When KIO3 (P1) is measured, the optical gap is 4.02 eV (single crystal, 298 K, optical absorption edge).
Q: What does HSE06 give for KIO3 (R3c)?
A: The calculated energy gap is 3.95 eV.

Task: estimate the HSE06 result for MgKAs (#216).
Answer: calculated energy gap 1.35 eV

Q: What does HSE06 give for Y2SiTe (#166)?
A: The calculated energy gap is 0.00 eV.

Q: What does HSE06 give for Ba2Cu2HgO4 (C2/m)?
A: The calculated energy gap is 2.94 eV.

Task: estimate the HSE06 result for Mg2Li5N3 (#166).
Answer: calculated energy gap 2.28 eV

Q: What does HSE06 give for Cs2RbInF6 (Fm-3m)?
A: The calculated energy gap is 7.55 eV.

Q: What does HSE06 give for CsSbO2 (#57)?
A: The calculated energy gap is 4.09 eV.

Q: What does HSE06 give for Ba2PI (#166)?
A: The calculated energy gap is 1.91 eV.

Q: What does r²SCAN give for W3Y2Cs2O13 (#194)?
A: The calculated energy gap is 3.49 eV.

Q: What does HSE06 give for RhNa3F6 (#225)?
A: The calculated energy gap is 4.64 eV.

Task: estimate the r²SCAN+rVV10 result for LiBF4 (I-4).
Answer: calculated energy gap 9.30 eV

Q: What does HSE06 give for TlLu2GaS4 (R-3m)?
A: The calculated energy gap is 1.50 eV.

In experiments on WO3 (monoclinic), the band gap is 2.6 eV (approximate value).
Q: What does HSE06 give for WO3 (#63)?
A: The calculated energy gap is 2.15 eV.

In the lab, Nb3CuO8 (P21/c) shows a band gap of 1.3 eV (300 K).
Q: What does r²SCAN+rVV10 give for Nb3CuO8 (#14)?
A: The calculated energy gap is 0.84 eV.

Q: What does GW (G0W0@r²SCAN) give for KLi3Br4 (I-42m)?
A: The calculated energy gap is 7.38 eV.

Task: estimate the GW (G0W0@r²SCAN) result for BaCl2O4 (#12).
Answer: calculated energy gap 6.07 eV

As measured, SrSe (Fm-3m) has an optical gap of 3.73 eV (NaCl type, 300 K, absorption edge).
Q: What does HSE06 give for rock-salt SrSe?
A: The calculated energy gap is 3.06 eV.

Task: estimate the r²SCAN result for Na2Ni3S4 (Fmmm).
Answer: calculated energy gap 0.58 eV

Q: What does DD-r²SCANH with spin-orbit coupling give for SrCa(TeO3)2 (P1)?
A: The calculated energy gap is 5.94 eV.

Q: What does HSE06 give for Ga4InAsP4 (#44)?
A: The calculated energy gap is 1.74 eV.

Q: What does DD-r²SCANH with spin-orbit coupling give for YOBr (#129)?
A: The calculated energy gap is 6.62 eV.

Task: estimate the DD-r²SCANH with spin-orbit coupling result for LaSrBr5 (#14).
Answer: calculated energy gap 5.80 eV

Experimentally, SnS2 (P63mc) has a band gap of 2.22 eV (4-layer polytype, optical absorption).
Q: What does HSE06 give for 4H-SnS2?
A: The calculated energy gap is 2.15 eV.

Measurements on CsCuZrS3 (Cmcm) find a band gap of 1.42 eV (diffuse reflectance).
Task: estimate the HSE06 result for CsCuZrS3 (Cmcm).
Answer: calculated energy gap 1.52 eV

Task: estimate the r²SCAN result for Sc3ErO6 (#2) (non-spin-polarized) (remark: 4f levels left out).
Answer: calculated energy gap 4.65 eV

Task: estimate the HSE06 result for Sn4BaTe5 (#87).
Answer: calculated energy gap 1.03 eV

When KH2PO4 (I-42d) is measured, the band gap is 7.0 eV (298 K).
Task: estimate the r²SCAN result for orthorhombic KH2PO4.
Answer: calculated energy gap 6.27 eV

As measured, CuSbSe2 (Pnma) has a band gap of 1.09 eV.
Q: What does HSE06 give for příbramite (CuSbSe2) (Pnma)?
A: The calculated energy gap is 1.23 eV.

Task: estimate the r²SCAN result for Rb2(N3)Cl (I4/mmm).
Answer: calculated energy gap 5.03 eV

Q: What does r²SCAN give for ZnNi2Ge2 (#164)?
A: The calculated energy gap is 0.00 eV.

Q: What does GW (G0W0@r²SCAN) give for Al2MgSiAs4 (#82)?
A: The calculated energy gap is 2.17 eV.

Q: What does G0W0 with spin-orbit coupling give for SbAsO4 (P21/m)?
A: The calculated energy gap is 5.63 eV.